Calculated properties

Co3SnB (space group Pm-3m), (100) surface
functional: r²SCAN
surface energy γ: 1.71 J m⁻²

rhombohedral ZrB (0001) surface (space group R-3m)
functional: r²SCAN
vacuum work function: 4.71 eV
measured: ZrB (Fm-3m): work function 4.5 eV

hexagonal MnAlB4 (space group P6/mmm)
functional: r²SCAN
enthalpy of formation: -0.18 eV atom⁻¹

antiperovskite K3OBr
functional: r²SCAN
volume: 28.0 Å³ per atom

triclinic Ag2F5 (space group P-1)
functional: HSE
maximum magnetic moment on an individual atom: 0.58 Bohr magnetons
magnetization: 0.00 T

trigonal BaMg2Sb2 (space group P-3m1)
functional: r2SCAN+rVV10
K_0: 41 GPa

Ti3Sn7O20 (space group Cmmm)
functional: HSE
enthalpy of formation: -2.11 eV atom⁻¹

monoclinic Cd2Ge2AsP3 (space group C2)
functional: r2SCAN+rVV10
shear elastic modulus: 37 GPa
modulus of elasticity in tension: 94 GPa

orthorhombic AgAlTeSe (space group I2_12_12_1)
functional: r²SCAN
magnetic moment per atom: 0.00 μ_B/atom

alpha-MnMoO4 (space group C2/m)
functional: r2SCAN+U+rVV10
calculated E_g^dir: 2.55 eV

Sr8Fe3N8 (space group C2/m)
functional: r²SCAN
shear elastic modulus: 36 GPa
modulus of elasticity in tension: 92 GPa

Na4OBr2 (space group I4/mmm)
functional: HSE
calculated bandgap: 3.46 eV

orthorhombic CaAg (space group Cmcm)
functional: r²SCAN
volume: 26.8 Å³ per atom
measured: volume 27.22 Å³/atom (diffraction)

Rb2BaCl6 (space group P-1)
functional: HSE
calculated bandgap: 3.90 eV

cubic In2V2O7 (space group Fd-3m)
functional: r2SCAN+U
enthalpy of formation: -2.16 eV atom⁻¹

orthorhombic Sc2Se2S (space group Fddd)
functional: r2SCAN+rVV10
K_0: 58 GPa

trigonal Er2O2Se (space group P-3m1)
functional: a photovoltaic cell's simulation (drift-diffusion, with HSE06's gap and AMSET on r2SCAN's bands)
monochromatic cell efficiency η at 450 nm: 0.00 %

K2CuAs (space group Cmcm)
functional: a learned potential, harmonic, on a structure that the potential relaxed and DFT didn't
frequency of the softest zone-centre optic mode with a machine-learning interatomic potential (negative when imaginary): 72 1/cm
maximum phonon frequency at Γ from a machine-learned interatomic potential (no NAC): 276 1/cm
MLIP-predicted frequency of the softest cell-doubling mode (negative for an unstable mode): 39 1/cm
frequency of the most unstable phonon mode with a machine-learned interatomic potential (negative, or 0 if all modes are stable): 0 1/cm
maximum phonon frequency (machine-learning potential): 285 1/cm
average phonon frequency from a machine-learning interatomic potential: 120 1/cm

Heusler Co2MnGa (space group Fm-3m)
functional: r2SCAN+DMFT at 600 K with a fixed double counting, paramagnetic
band gap of the paramagnetic state from DMFT: 0.0 eV
largest equal-time local moment ⟨m_z²⟩^(1/2) from dynamical mean-field theory (DMFT): 3.48 Bohr magnetons
measured: band gap 0 eV (L2_1 full Heusler, metallic, no gap)

PtIn6Ga2O8 (space group Fm-3m)
functional: r²SCAN
volume: 14.8 Å³ per atom

tetragonal Ag2BeGeS4 (space group I-4)
functional: AFQMC on cohesion (with the RPA's size correction)
auxiliary-field QMC cohesive energy E_coh: 3.737 eV atom⁻¹
proportion of the cohesion energy arising from correlation effects: 42 %

rhombohedral BaSrBiSbO6 (space group R3)
functional: G₀W₀@r2SCAN
lowest direct r2SCAN+G0W0 bandgap: 4.47 eV
energy of the minimum direct gap above E_g in r²SCAN-based G₀W₀: 0.87 eV

monoclinic Ta2O3(TeO3)2 (space group P2_1/c)
functional: r²SCAN
enthalpy of formation: -2.17 eV atom⁻¹

Sr3OTe2 (space group C2/c)
functional: r²SCAN
K_0: 37 GPa

NiO (space group Fm-3m), double counting: following, bands: r2scan, kelvin: 600
functional: r2SCAN+DMFT at 600 K with no U on the anions
magnetic-ion character at the poorer band edge in DMFT, set to 0 if gapless or if a wide band determines the gap: 0.00 %

monoclinic TlBiP2S6 (10-1) surface (space group P2_1)
functional: r2SCAN+rVV10
ionization energy: 6.15 eV

orthorhombic NiAl3 (121) surface (space group Pnma), NM calculation
functional: r²SCAN
vacuum work function: 4.18 eV

tetragonal Rh2FeGa (space group I4/mmm)
functional: r²SCAN
magnetic moment per atom: 1.13 μ_B/atom

CuAl2-type Ta2Ni
functional: r²SCAN
density: 15.06 g/cc
ΔE vs. competing phases: -58 meV per atom
cohesion energy: 7.11 eV atom⁻¹
electronic density of states at the Fermi level N(E_F): 0.85 per eV per atom

monoclinic AlV3O9 (space group C2/c)
functional: r2SCAN+U
shear elastic modulus: 35 GPa
modulus of elasticity in tension: 85 GPa

monoclinic Li3FeSi2O7 (space group P2_1)
functional: r²SCAN
calculated bandgap: 1.91 eV

orthorhombic MgSnN2 (space group Pmc2_1)
functional: r²SCAN
magnetic moment per atom: 0.00 μ_B/atom